Simulation summary

We ran GGA-PBEsol on VMo3 (P4/mmm, tetragonal) and found that its lowest Γ-point phonon frequency excluding acoustic modes (imaginary reported as negative) is 181.6 cm^-1, its phonon resistivity ρph perpendicular to c at T = 300 K is 4.451 uOhm cm, its phonon-induced electrical resistivity in the c direction at 300 K is 4.780 uOhm cm, its λ is 0.250 and its electron mean free path λ (300 K) is 18.27 nm.
We ran GGA-PBEsol on HfTaZn2 (P4/mmm, tetragonal) and found that its V/N is 16.3 Å^3/atom.
When TiRhAu (C2/c, monoclinic) (at the lattice parameters of TiRhCu) is calculated with PET-OMat-S (machine-learned potential), the lowest Γ-point phonon frequency excluding acoustic modes (imaginary reported as negative) is 91.30 cm^-1.
When AgSn2 (I4/mcm, tetragonal) is calculated with GGA-PBEsol, the ρλ along the c-axis is 10.10 10⁻¹⁶ Ω m².
When Zr2InN (R-3m, rhombohedral) is calculated with r²SCAN (remark: without LO-TO splitting), the highest phonon wavenumber at q = 0 (without LO–TO splitting) is 507 cm^-1.
When Li2CdTiO4 (I-4) is calculated with GGA-PBEsol, the E_f is -2.23 eV atom⁻¹.
When IrRu2 (Immm, orthorhombic) is calculated with GGA-PBEsol, the intrinsic resistivity at 300 K is 7.6 uOhm cm.
We ran optPBE-vdW on InAlBAs3 (Pmn2_1, orthorhombic) and found that its E_f is -0.09 eV atom⁻¹.
When AlPbO3 (P-31m, trigonal) ([11-20] axis strained uniaxially by -0.5%) is calculated with GGA-PBEsol, the V/N is 14.9 Å^3/atom.
We ran r²SCAN on barium disilicide (BaSi2) (P6/mmm, hexagonal) and found that its V/N is 25.0 Å^3/atom. Measurements on it find a volume of 26.87 Å³/atom (diffraction).
We ran r²SCAN on Zn7S5SeTe (R3m, rhombohedral) (remark: doubtful: it includes the strain energy of another functional's geometry) and found that its E_f is -0.56 eV atom⁻¹.
When VPO5 (P4/nmm) is calculated with rVV10, the E_f is -2.36 eV atom⁻¹. In experiments on VPO5 (phase not stated), the formation enthalpy is -1658.5 kJ/mol (298 K).